First-principles data

## C6H12O6Re2S2 (P-1)
r2SCAN+rVV10 results
remark: doubtful
cell length b: 7.326 Å
experiment: a = 6.044, b = 7.345, c = 7.84 Å (single crystal, 173 K, single-crystal X-ray diffraction, on the paper's own axes)

## CuCl2, sheet
DFT-PBEsol results
remark: doubtful
cell length b: 6.885 Å

## Hf₄Mn (Ibam)
DFT-PBEsol results
remark: doubtful
cell length b: 12.71 Å